Crystal & Symmetry & System & experimental value & Functional & Remark & Result \\
\hline
orthorhombic intermetallic Eu2CuAu3Sn4 & C222 & using the Eu2CuAu3Ge4 cell parameters & - & GGA-PBEsol & - & near-Fermi-level density of states (DOS, window half-width ≈ 0.2 eV) 0.963 states/eV per atom; spin polarization near the Fermi level 68.85 %; largest local spin magnetic moment μ_spin 6.498 μ_B \\
RuFe3Zn4 & P4/mmm & - & - & HSE & doubtful: the cell isn't fully relaxed & mean atomic volume 13.7 Å³/atom \\
orthorhombic Pb2CdS2Se & Imm2 & [001], [100] shear strain component = +0.75% & - & r²SCAN & - & harmonic average of the effective mass of holes over crystal directions 0.261 m_0; total energy per atom referenced to zero strain 0.136 meV per atom; shear stress τ 0.229 GPa \\
tetragonal cesium silver bismuth chloride & P4/mmm & ordered P4/mmm structure with 67% unlike-atom pairs & Cs2AgBiCl6 (Fm-3m): volume = 31.43 Å³/atom (293 K, diffraction) & GGA-PBEsol & - & mean atomic volume 30.6 Å³/atom \\
orthorhombic La4PSbAs2 & Cmmm & -1.5% biaxial strain parallel to (001) & - & CHGNet 0.3.0 (machine-learned potential) & - & total energy per atom referenced to zero strain 2.576 meV per atom; average in-plane normal stress (+ tensile, − compressive) -0.957 GPa \\
orthorhombic Pb3SnHg2Te6 (lead tin mercury telluride) & Cmmm & - & - & MACE-MPA-0 (machine-learned potential) & without LO-TO splitting & ω_max(Γ) 99 cm^-1 \\
rhombohedral YGaO3 (yttrium gallium oxide) & R3c & - & - & HSE & - & calculated bandgap 5.62 eV \\
rhombohedral As2Ga2S3Te3 & R3m & -0.5% biaxial strain parallel to (0001) & - & r2SCAN+rVV10 & - & mean atomic volume 23.2 Å³/atom \\
tetragonal HfCuSiP & P4/nmm & - & - & LDA & - & near-Fermi-level density of states (DOS, window half-width ≈ 0.2 eV) 0.173 states/eV per atom \\
rhombohedral Ag3TiF7 (silver titanium fluoride) & R3m & - & - & r²SCAN & - & mean atomic volume 13.2 Å³/atom \\
orthorhombic intermetallic MnCo2Ni5 & Cmmm & - & - & MACE-MPA-0 (machine-learned potential) & - & minimum optical phonon frequency ω_min at the Γ point (imaginary modes negative) 115.2 cm^-1 \\
tetragonal intermetallic Co3Cu5 & P4mm & - & - & SevenNet-l3i5 (machine-learned potential) & - & elastic stiffness constant C44 88.63 GPa; Poisson's ratio (Hill) 0.367 \\